Simulation summary

compound, symmetry, case, method, remark, result, expt.
AuAlSTe, R3m, -, PBE+D3(BJ), -, lattice constant a 4.209 Å; lattice constant c 19.86 Å; density 6.272 g/cm³; mean distance to the nearest neighbour 2.386 Å, -
LiFeS2O8, C2/m, (100)-plane biaxial strain: +1.5%, HSEsol, -, largest spin moment on one atom 4.278 μB, "unstrained LiFeS2O8 (P21/c): ordered moment 4.33 μB (for Fe, 1.85 K, neutron powder diffraction)"
TaRu2N3, P-3m1, under 9 GPa pressure, PBE, -, volume 9.8 Å³ per atom, -
In8P3As5, Amm2, Amm2 order with 42% unlike pairs, PBEsol, -, volume 27.1 Å³ per atom, -
GaSc3SeTe5, -, two-dimensional (2D) nanosheet, PBEsol, doubtful, work function 4.86 eV, -
BeZnSTe, Cm, -, PBEsol, -, hole mass (harmonic mean over directions) 0.311 m_e, -
RuNiSi4, R-3m, -, r2SCAN, -, volume 13.9 Å³ per atom, -
InB3N3As, Pmm2, -, r²SCAN+D3(BJ), -, volume 12.9 Å³ per atom, -
rock-salt ZrN, Fm-3m, -, LDA, -, volume 11.6 Å³ per atom, volume 11.99 Å³/atom (diffraction)
NiRhCo2, P3m1, -, PBEsol, -, mean Fermi velocity 2.793 10⁵ m/s; spin polarisation near the Fermi level -34.03 %; largest spin moment on one atom 1.715 μB; Drude plasma energy (mean over directions) 5.763 eV; Drude plasma energy (in the basal plane) 6.309 eV; Drude plasma energy (along c) 4.474 eV, -
Mn2Fe2CoNi3, P4mm, +1.5% biaxial strain in the (001) plane, PBEsol, -, lattice constant a 2.469 Å; lattice constant c 13.95 Å; density 8.915 g/cm³; mean distance to the nearest neighbour 2.446 Å; shortest distance from Fe to its first shell of neighbours 2.469 Å; longest distance from Fe to its first shell of neighbours 2.493 Å, -
NaLiZrMoO6, R3, -, PBEsol, -, density 4.467 g/cm³; mean distance to the nearest neighbour 1.968 Å; lattice constant a 5.414 Å; lattice constant c 13.76 Å; mean distance from the Zr site to its 3 nearest neighbours 1.989 Å, -
Si2GeO6, C222, (010)-plane biaxial strain: +1%, PBEsol, doubtful, hole mass (harmonic mean over directions) 2.818 m_e, -
RuCoPdNi, Pmmm, -, PBE, -, magnetic moment 1.03 μB per atom, -
NaOH, Pbcm, (010)-plane biaxial strain: -0.75%, PBE, doubtful, hole mass (harmonic mean over directions) 1.401 m_e, -
BiAsS3, -, "two-dimensional (2D) nanosheet, in the BiSbS3 lattice", TPSS, -, electron affinity 4.99 eV, -
TiFeCoPt, P4mm, -, PET-OMat-S (machine-learned potential), -, volume 13.6 Å³ per atom, -
In4As3Sb, Amm2, -1.5% biaxial strain in the (001) plane, PBEsol, -, "energy relative to the unstrained cell 2.990 meV/atom; mean in-plane stress, positive in tension -1.079 GPa", -
Pb2ZrTiO6, P4mm, under uniaxial strain of -3% in the [110] direction, PET-OMAD-S+D3(BJ) (machine-learned potential), doubtful: it relaxed to a cell whose proportions differ from the given one's by over 8%, volume 12.9 Å³ per atom, -
MgSnSSe, Pmm2, -, LDA, -, calculated band gap 0.00 eV, -
InAg3, Fm-3m, in the InSn3 lattice, PBEsol, -, density of states within about 0.2 eV of the Fermi level 0.376 states/eV per atom, -
In6P5As, C222, (001)-plane biaxial strain: -0.8%, PBE, -, lattice constant a 5.948 Å; lattice constant b 17.84 Å; lattice constant c 6.047 Å; density 4.755 g/cm³; mean distance to the nearest neighbour 2.582 Å; shortest distance from In to its first shell of neighbours 2.576 Å, -
ScInSe3, -, two-dimensional (2D) nanosheet, HSE06, doubtful, ionization energy 5.32 eV, -
MgCd2HgTe4, Pm, -, HSE06@PBE, -, calculated smallest direct gap 1.431 eV, -